Simulation summary

| Crystal | Symmetry | System | Method | Remark | Result | lab value |
|---|---|---|---|---|---|---|
| CuPt-ordered Ga$_{0.5}$Al$_{0.5}$As | - | +2.4% axial strain in the [0001] direction | GW (G₀W₀@PBE) | - | computed smallest direct gap 1.581 eV | - |
| ZnS$_3$ (zinc sulfide) | Pmm2 | lattice parameters set to MgS$_3$ values | PBEsol | - | computed energy gap 0.0 eV | - |
| ordered SrZr$_{0.5}$Hf$_{0.5}$O$_3$ | I4/m | - | MACE-MPA-0 (machine-learned potential) | - | relative energy vs. the P4/mmm polymorph -36.63 meV atom⁻¹ | - |
| Ga$_2$S$_3$ (gallium sulfide) | R$\bar{3}$c | - | PBE | - | K$_0$ 83 GPa | Ga2S3 (Cc): bulk modulus = 47 GPa (powder, high-pressure X-ray diffraction) |
| zinc blende CuCl | F$\bar{4}$3m | initial structure: R3m | PBEsol | - | atomic volume 18 Å^3/atom | volume = 19.90 Å³/atom (diffraction) |
| Li-Ag compound LiAg$_3$ | I4/mmm | +1% (001) biaxial strain | revPBE+D3(BJ) | - | DOS within ~0.2 eV of E$_F$ 0.290 states/eV per atom; average band velocity magnitude at E$_F$ 10.87 10⁵ m/s | - |
| 4H-SiC | - | - | MACE-MPA-0+D3(BJ) (machine-learned potential) | - | relative energy vs. the R3m polymorph 2.21 meV atom⁻¹ | - |
| Mg$_4$TeO$_7$ | F$\bar{4}$3m | -3.6% (001) biaxial strain | PBEsol | - | E$_{strain}$ 11.58 meV atom⁻¹; average of the two in-plane principal stresses (tension taken as positive) -4.163 GPa | - |
| In2AlPAs2 | I-4m2 | - | PBE | without LO-TO splitting | highest Γ-point phonon frequency 345 1/cm | - |
| BeGeP2 | I-42d | - | HSE06@PBE | - | computed energy gap 1.5 eV | - |
| Ti-Cu compound TiCu | P3m1 | - | EAM (force field) | - | K$_0$ 101 GPa | - |
| ZrGeSi$_4$N$_8$ | Pm | - | SevenNet-l3i5+D3(BJ) (machine-learned potential) | - | lowest zone-center optical phonon frequency (negative if imaginary) 58.68 1/cm | - |